First-principles data

Task: estimate the r²SCAN result for GaCu2 [I4/mmm] (on the lattice of ScCu2).
Answer: theoretical band gap 0.00 eV

Q: What does GGA-PBE give for antifluorite K2Te?
A: The theoretical band gap is 2.15 eV.

Q: What does revPBE+D3 give for 3C-SiC (ε_biax = +2% in the (110) plane)?
A: The theoretical band gap is 1.25 eV.
Measurements on unstrained SiC (β, sphalerite, F-43m) find a band gap of 2.3 eV (298 K).

Task: estimate the GW (G₀W₀@LDA) result for C [Fd-3m, cubic] (pressurized to 8 GPa).
Answer: theoretical band gap 5.68 eV
Measurements on C (diamond II, Fd-3m) at ambient pressure find a band gap of 5.47 eV.

Q: What does PBE0 give for hexagonal InN (+2.4% biaxial strain in (0001), no Poisson relaxation) (remark: doubtful: the step to a band edge, which was taken from another method's bands, may not hold here)?
A: The theoretical band gap is 1.18 eV.
When unstrained InN (wurtzite, P63mc) is measured, the band gap is 0.7 eV (298 K, approximate).

Q: What does HSE06@PBE give for LiBGeO4 [I-4, tetragonal] (ε_biax = +1.6% in the (001) plane)?
A: The theoretical band gap is 6.62 eV.

Q: What does r²SCAN give for wurtzite CdTe [P63mc]?
A: The theoretical band gap is 1.30 eV.
When CdTe (wurtzite, P63mc) is measured, the band gap is 1.53 eV (nanostructure, micro-photoluminescence).

Task: estimate the r²SCAN result for AlBN2 [R3m] (-0.8% biaxial strain in the (0001) plane).
Answer: theoretical band gap 3.63 eV

Q: What does HSEsol give for TiSi2C3 [I-4m2, tetragonal]?
A: The theoretical band gap is 1.64 eV.

Q: What does GW (G₀W₀@PBE) give for SrMg2Sb2 [P-3m1, trigonal]?
A: The theoretical band gap is 1.53 eV.

Q: What does PBE0 give for alpha-MgH2 [P42/mnm, tetragonal] (ε_[110] = +0.5%, uniaxial)?
A: The theoretical band gap is 5.50 eV.

Task: estimate the GGA-PBEsol result for AlBAs2 [P-4m2].
Answer: theoretical band gap 0.56 eV

Q: What does PBEsol+D3 give for B1 KH?
A: The theoretical band gap is 3.24 eV.

Task: estimate the SCAN result for TaRuRhTi [P4mm, tetragonal].
Answer: theoretical band gap 0.00 eV

Task: estimate the GW (G₀W₀@PBE) result for B1 PbSe.
Answer: theoretical band gap 0.59 eV
Experimentally, PbSe (Fm-3m) has a band gap of 0.27 eV (approximate).

Task: estimate the HSE06 result for In3P2N [I-4m2, tetragonal].
Answer: theoretical band gap 0.34 eV